DFT results

[r2SCAN] cubic ZnO2 (zinc peroxide) [Pa-3, No. 205], -3% biaxial strain in the (001) plane: volume = 9.3 Å³/atom
[r2SCAN] trigonal SnGeSi [P-3m1, No. 164]: lattice constant a = 4.160 Å, lattice constant c = 10.25 Å, density = 4.743 g/cm³, mean distance to the nearest neighbour = 2.463 Å, shortest distance from Si to its first shell of neighbours = 2.399 Å, longest distance from Si to its first shell of neighbours = 2.498 Å
[r²SCAN+SOC] InGeTe2 [R-3m]: volume = 28.4 Å³/atom
[PET-OMat-S+D3(BJ) (machine-learned potential)] chalcopyrite lithium thioindate [I-42d, No. 122]: energy of formation = -1.05 eV/atom
[PET-OMat-S (machine-learned potential)] cubic Mn2FeZn [F-43m, No. 216]: bulk modulus = 104 GPa
[TM] trigonal ordered CdS0.8Te0.2 [P3m1, No. 156] (remark: doubtful: the gap is so narrow that the bands may be crossed or inverted): theoretical smallest direct gap = 0.022 eV; vs lab value: CdS0.8Te0.2 (alloy, wurtzite, P63mc): optical gap = 2.0 eV (film, direct allowed transition, optical transmission)
[HSE06] tetragonal CaFePtSi2 [I-4m2, No. 119]: theoretical band gap = 0.00 eV
[HISS+SOC] monoclinic In6P3Sb2As [C2/m, No. 12]: density of states within about 0.4 eV of the Fermi level = 0.340 states/eV per atom, energy of mixing from In2PSb and In2PAs in the C2/m structure = 6.973 meV/atom
[HSE12s] antifluorite magnesium silicide, at 3 GPa: volume = 20.1 Å³/atom; vs lab value: Mg2Si (Fm-3m) at ambient pressure: volume = 21.22 Å³/atom (diffraction)
[r2SCAN] LiFeO2 [C2/m]: net moment = 1.25 μB/atom
[HSE06+D3(BJ)] 1T-tantalum diselenide, -2% uniaxial strain along [1-100]: volume = 19.9 Å³/atom; vs lab value: unstrained TaSe2 (P63/mmc): volume = 21.75 Å³/atom (diffraction)
[OFR2] Al [Fm-3m], -3.6% uniaxial strain along [111], other dimensions held: density of states within about 0.2 eV of the Fermi level = 0.361 states/eV per atom, mean Fermi velocity = 14.70 10⁵ m/s, Drude plasma energy (mean over directions) = 12.22 eV, Drude plasma energy (in the basal plane) = 12.41 eV, Drude plasma energy (along c) = 11.82 eV, resistivity times mean free path, ρλ (mean over directions) = 5.292 10⁻¹⁶ Ω m²; vs lab value: unstrained Al (Fm-3m): plasma energy = 15.3 eV (Drude fit to optical data), plasma energy = 15.2 eV (from fit of measured dielectric function to free-electron model, optical), plasma energy = 15.1 eV (Drude plasma energy), product of resistivity and mean free path = 7.6 10⁻¹⁶ Ω m² (single crystal, by Fuchs' model, residual resistivity against thickness)
[HSE06] hexagonal zirconium monoxide, +1.6% uniaxial strain along [1-100] (remark: without LO-TO splitting): top optical phonon = 525 cm-1
[LDA] trigonal BaMgHg2Al2 [P-3m1, No. 164]: volume = 23.6 Å³/atom
[r²SCAN+SOC] trigonal V6CN2 [P-31m, No. 162]: density of states within about 0.2 eV of the Fermi level = 0.488 states/eV per atom
[MACE-MPA-0 (machine-learned potential)] Sc2SbO2 [I4/mmm]: volume = 16.8 Å³/atom
[PBEsol] tetragonal IrCuAl6 [P4/mmm, No. 123]: volume = 14.4 Å³/atom
[r²SCAN+rVV10] tetragonal FeRh2In [P4/mmm, No. 123], -1.5% uniaxial strain along [100]: density of states within about 0.2 eV of the Fermi level = 0.509 states/eV per atom, mean Fermi velocity = 3.709 10⁵ m/s, spin polarisation near the Fermi level = -37.00 %, largest spin moment on one atom = 3.469 μB, energy relative to the unstrained cell = -0.197 meV/atom, uniaxial stress, positive in tension = -0.827 GPa
[r2SCAN] tetragonal Ca3SnS4 [P4/mmm, No. 123]: volume = 23.6 Å³/atom
[GFN1-xTB (tight binding)] tetragonal Si5Sn [I-4m2, No. 119]: elastic constant C44 = 42.12 GPa, Poisson's ratio (Hill average) = 0.305, Vickers hardness (empirical estimate) = 5.484 GPa, longitudinal speed of sound in a polycrystal = 6.502 km/s, transverse speed of sound in a polycrystal = 3.442 km/s, elastic Debye temperature = 400.5 K
[HSE06] orthorhombic TaTiSi [Cmcm, No. 63] (remark: doubtful: it includes the strain energy of another functional's geometry): energy of formation = -0.59 eV/atom
[PBEsol] trigonal LaHfSbO6 [P312, No. 149]: shear modulus (Hill average) = 54.73 GPa, Young's modulus (Hill average) = 144.8 GPa, elastic constant C11 = 252.5 GPa, elastic constant C12 = 127.3 GPa, elastic constant C13 = 94.26 GPa
[r²SCAN+SOC] BeAu2SiS4 [I-4] (remark: doubtful): hole mass (harmonic mean over directions) = 0.894 m_e
[HSE06] orthorhombic Ir2AuZn4 [Cmmm, No. 65] (remark: doubtful: it includes the strain energy of another functional's geometry): energy of formation = -0.29 eV/atom